First-principles data

We ran r²SCAN on AuAlS2 (R-3m) and found that its mean atomic volume is 19.3 A^3/atom.
When MgHgSe2 (P-4m2) (+1.2% biaxial strain in the (001) plane) is calculated with HSE06, the mean atomic volume is 28.0 A^3/atom.
We ran rigid-ion Morse (force field) on Li2GeO3 (Cmc21) and found that its mean atomic volume is 11.0 A^3/atom. When Li2GeO3 (Cmc21) is measured, the volume is 10.66 Å³/atom (diffraction).
We ran MS2 on half-Heusler LiAlSn and found that its mean atomic volume is 21.8 A^3/atom.
When HgBe3S2Se2 (Pmm2) (+0.8% biaxial strain in the (001) plane) is calculated with MACE-MPA-0 (machine-learned potential), the mean atomic volume is 18.8 A^3/atom.
We ran PET-OMat-S+D3(BJ) (machine-learned potential) on CdI2-type HfSe2 (uniaxial strain ε = +2% along [0001]) and found that its mean atomic volume is 24.7 A^3/atom.
When AlGa3S4 (C2) is calculated with HSE06, the mean atomic volume is 21.2 A^3/atom.
When NbTaSi2C4 (P3m1, #156) (uniaxial strain ε = -2.4% along [11-20]) is calculated with r²SCAN, the mean atomic volume is 12.2 A^3/atom.
We ran PBEsol on Rb2K2Au4SeS3 (Imm2) and found that its mean atomic volume is 28.8 A^3/atom.
When HfTi3S3Se5 (Pm, #6) is calculated with r2SCAN+D3(BJ), the mean atomic volume is 21.7 A^3/atom.
We ran r²SCAN on MgZn2Se2Te (Cm, #8) and found that its mean atomic volume is 25.9 A^3/atom.
When MoAl7 (P2/m) is calculated with PBEsol, the mean atomic volume is 15.7 A^3/atom.